Calculated properties

Calculations on AsGaInSb [#25] (on the lattice of InGaPSb) with PBE (remark: without LO-TO splitting) yield a highest-frequency Γ mode without LO–TO splitting of 245 cm-1.

With PBEsol, we obtain for AlGaO6Sc2 [#146] (-1.2% biaxial strain in the (0001) plane) a lattice constant a of 5.056 angstrom, a lattice parameter c of 13.62 angstrom, a ρ of 4.671 g cm⁻³, an avg. NN distance r_NN of 1.926 angstrom, a minimum first-shell distance around Ga of 1.925 angstrom and a maximum first-shell bond length around gallium of 2.084 angstrom.

Calculations on CrGaO3 [R32] (+1.5% biaxial strain in the (0001) plane) with PET-OMat-S (machine-learned potential) yield a V/N of 10.4 Å³ per atom.

Calculations on InPS4 [I-4] (+1% uniaxial strain along [100]) with PBE yield a static relative permittivity of 9.0.

With PBEsol, we obtain for Ta2VN3 [P-6m2] a ρ of 12.69 g cm⁻³, an avg. NN distance r_NN of 2.157 angstrom, a lattice constant a of 2.852 angstrom, a lattice parameter c of 16.90 angstrom and a mean V-site bond distance (CN = 6) of 2.090 angstrom.

With SevenNet-0 (machine-learned potential), we obtain for CuAuO2 [R-3m] a V/N of 14.0 Å³ per atom.

Calculations on SiGeO4 [P21] with r2SCAN yield an E_form of -2.39 eV per atom.

Calculations on β-tin(IV) nitride [#176] with PBE (remark: doubtful: it includes the strain energy of another functional's geometry) yield an E_form of 0.35 eV per atom.

With PBEsol+D3, we obtain for GeN4Sn2Zn [#82] a DOS within ~0.2 eV of E_F of 0.157 states/eV per atom.

Calculations on LiBr (lithium bromide) [#221] with PBE+D3(BJ) yield a theoretical E_gap of 3.20 eV. Experiment gives LiBr (Fm-3m) a band gap of 7.9 eV.

With LDA, we obtain for Cu2GaInO4 [#10] (-1% uniaxial strain along [100]) a lattice constant a of 5.360 angstrom, a b of 3.111 angstrom, a lattice parameter c of 5.970 angstrom, a ρ of 6.579 g cm⁻³, an avg. NN distance r_NN of 1.871 angstrom and a minimum first-shell distance around In of 2.132 angstrom.

With rev-vdW-DF2, we obtain for S5SeSn2V [#156] (-2.4% uniaxial strain along [1-100]) a theoretical E_gap of 0.00 eV.

Calculations on La2O6S [#15] (+1.6% biaxial strain in the (010) plane) with PBE yield a V/N of 14.2 Å³ per atom.

Calculations on YAlO3 (yttrium monoaluminate) [#74] (+2% biaxial strain in the (001) plane) with HSE06@PBE yield a theoretical E_gap of 6.35 eV.

Calculations on Ge8SSe7 [#6] (+3% biaxial strain in the (001) plane, other dimensions held) with LAK yield an effective mass of electrons of 0.28 m0.

With MACE-MPA-0 (machine-learned potential), we obtain for Cs2LiInCl6 [P4/mmm] (remark: doubtful: it relaxed to a cell whose proportions differ from the given one's by over 8%) a V/N of 32.1 Å³ per atom. Experiment gives Cs2LiInCl6 (R-3m) a volume of 28.02 Å³/atom (diffraction).

Calculations on NaCl-type lutetium monosulfide with SevenNet-l3i5 (machine-learned potential) yield a V/N of 19.5 Å³ per atom. As measured, it has a volume of 18.82 Å³/atom (diffraction).

With PBEsol, we obtain for GeMg2N4Si [#7] an effective mass of electrons of 0.30 m0.

With rev-vdW-DF2, we obtain for C2GeSc4 [#160] an E_form of -0.25 eV per atom.

Calculations on Pb2ZrTiO6 (lead zirconate titanate 50/50) [#99] (+1.6% biaxial strain in the (001) plane) with PBEsol yield a V/N of 13.6 Å³ per atom.

Calculations on AlN4Sc3 [#215] (-1.5% uniaxial strain along [110]) with r2SCAN (remark: without LO-TO splitting) yield a highest-frequency Γ mode without LO–TO splitting of 647 cm-1.

Calculations on rock-salt zirconium mononitride [#225] with PW91 yield a DOS within ~0.2 eV of E_F of 0.343 states/eV per atom.

With r2SCAN, we obtain for Ag3Co3Sn2 [#160] (spins ferromagnetic) a magnetic moment per atom of 0.62 Bohr magnetons per atom.

Calculations on C5Ta2Ti2V [#166] (-1.5% biaxial strain in the (0001) plane) with PET-OMAD-S (machine-learned potential) yield a V/N of 9.9 Å³ per atom.